Simulation summary

Task: estimate the DFT-r2SCAN result for UReB3 (space group P6_3/mmc) (+0.8% uniaxial strain along [11-20]).
Answer: mean transverse strain -0.153 %

Task: estimate the MACE-MPA-0 (machine-learned potential) result for Ru4Ir3RhCo2 (space group C2).
Answer: volume 13.6 Å³ per atom

Q: What does vdW-DF3-opt1 give for Ta3Cu2 (space group I4/mmm)?
A: The calculated band gap is 0.00 eV.

Q: What does DFT-PBEsol give for Ti2CdCl4 (space group C2/m)?
A: The calculated band gap is 0.00 eV.

Q: What does DFT-r2SCAN give for Hf4FeCuP2 (space group Pm) (+3% uniaxial strain along [001], other dimensions held)?
A: The mean distance to the nearest neighbour is 2.488 Å, the shortest distance from Hf to its first shell of neighbours is 2.588 Å and the longest distance from Hf to its first shell of neighbours is 3.073 Å.

Task: estimate the DFT-PBEsol result for BeO2 (space group Pa-3).
Answer: shear modulus (Hill average) 169.3 GPa, Young's modulus (Hill average) 401.9 GPa, elastic constant C11 363.6 GPa, elastic constant C12 138.8 GPa and elastic constant C44 222.8 GPa

Task: estimate the HSE06+D3(BJ) result for TaNb2MoS8 (space group Pmm2) (+1% uniaxial strain along [100], other dimensions held).
Answer: density of states within about 0.4 eV of the Fermi level 0.373 states/eV per atom

Q: What does GW (G0W0 from PBE) give for 3R-AgScO2?
A: The calculated smallest direct gap is 4.071 eV.

Q: What does r2SCAN+D3(BJ) give for Nb2MoVS8 (space group Pmm2)?
A: The formation energy is -1.18 eV per atom.

Task: estimate the RS-DDH result for CH3SiNO (space group Pnma) (-2% biaxial strain in the (001) plane).
Answer: calculated band gap 9.22 eV

Q: What does DFT-PBEsol give for Sr2TaNO3 (space group Immm) (at 2 GPa)?
A: The volume is 14.4 Å³ per atom.

Task: estimate the HISS result for Sr2Ni2SnSi3 (space group Cm) (+1.5% uniaxial strain along [100]).
Answer: volume 19.6 Å³ per atom

Q: What does DD-r2SCANH give for Ag2CaCl4 (space group C2/m) (on the lattice of Ag2CaBr4)?
A: The calculated smallest direct gap is 5.378 eV.

Q: What does DFT-PBEsol give for Zn3Al3Si2TaO14 (space group P321) (remark: doubtful)?
A: The hole mass (harmonic mean over directions) is 6.470 m_e.

Task: estimate the DFT-PBEsol result for Cr2MoCu12 (space group I4/m).
Answer: density of states within about 0.4 eV of the Fermi level 0.590 states/eV per atom, spin polarisation near the Fermi level 45.75 % and largest spin moment on one atom 3.074 μB

Task: estimate the MS2 result for Y2AlCo3 (space group R-3m).
Answer: density of states within about 0.2 eV of the Fermi level 0.682 states/eV per atom

Task: estimate the DFT-HSE06 result for Ga5AlN3P3 (space group P3m1).
Answer: calculated band gap 0.00 eV

Task: estimate the DFT-r2SCAN result for Ni2AuZn (space group I4/mmm).
Answer: volume 12.9 Å³ per atom

Q: What does DFT-PBEsol give for Ta3NbO10 (space group Cm) (at 8 GPa)?
A: The electron effective mass is 0.75 electron masses.

Task: estimate the DFT-r2SCAN result for MnNi5Fe2 (space group I4/mmm) (-2% biaxial strain in the (001) plane).
Answer: density of states within about 0.2 eV of the Fermi level 0.485 states/eV per atom, spin polarisation near the Fermi level -48.79 % and largest spin moment on one atom 3.507 μB

Q: What does DFT-r2SCAN give for a two-dimensional (2D) nanosheet of Pb2SSe (-1.6% biaxial strain in its plane)?
A: The electron effective mass is 0.15 electron masses.

Task: estimate the WC result for NbRuMo4 (space group Cmmm).
Answer: density of states within about 0.2 eV of the Fermi level 0.926 states/eV per atom

Q: What does DFT-r2SCAN give for VGaF3 (space group Pm-3m) (-1% biaxial strain in the (001) plane)?
A: The largest spin moment on one atom is 2.357 μB, the energy relative to the unstrained cell is 1.734 meV/atom and the mean in-plane stress, positive in tension is -2.037 GPa.

Task: estimate the MACE-MPA-0 (machine-learned potential) result for CoCu2O3 (space group Cmmm) (remark: not the ground state; without LO-TO splitting).
Answer: highest zone-center phonon 613 cm⁻¹

Task: estimate the DFT-r2SCAN result for BaPbCu2Se2F2 (space group P4mm).
Answer: onset of strong absorption (10 per μm) 1.931 eV, reflectance at 589 nm 30.00 %, refractive index at 589 nm 3.145, extinction coefficient at 589 nm 0.890, refractive index at 193 nm 2.148 and extinction coefficient at 193 nm 1.600

Q: What does r2SCAN+D3(BJ) give for laitakarite (Bi4Se3) (space group R-3m) (+1.2% uniaxial strain along [11-20])?
A: The volume is 30.7 Å³ per atom.
Experiment gives unstrained Bi4Se3 (R-3m) a volume of 30.08 Å³/atom (diffraction).

Task: estimate the SevenNet-0 (machine-learned potential) result for Na4AuH3 (space group Fmmm).
Answer: formation energy -0.12 eV per atom

Task: estimate the DFT-HSE06 result for AgCdGaTe2Se (space group Cc).
Answer: lattice constant a 7.727 Å, lattice constant b 13.10 Å, lattice constant c 7.700 Å, density 5.701 g/cm³, mean distance to the nearest neighbour 2.578 Å and β of the conventional cell 111.0 °

Task: estimate the vdW-DF2 result for MnFe3Al2 (space group Cmmm) (at 6 GPa).
Answer: density of states within about 0.2 eV of the Fermi level 0.934 states/eV per atom, spin polarisation near the Fermi level 40.37 % and largest spin moment on one atom 1.398 μB

Task: estimate the DFT-r2SCAN result for MnFe4Pt3Ni4 (space group Pmmm).
Answer: longitudinal speed of sound in a polycrystal 5.111 km/s, transverse speed of sound in a polycrystal 2.714 km/s and elastic Debye temperature 386.9 K

Q: What does DFT-PBEsol give for SrCu2O4 (space group I4_1/a) (+3.6% shear strain between [110] and [001])?
A: The energy relative to the unstrained cell is 2.243 meV/atom and the shear stress is 1.664 GPa.

Task: estimate the PET-MAD-S 1.6 (machine-learned potential) result for Be2Ge2P3Bi (space group C2).
Answer: lowest optical phonon at the zone centre (negative if imaginary) 96.64 cm⁻¹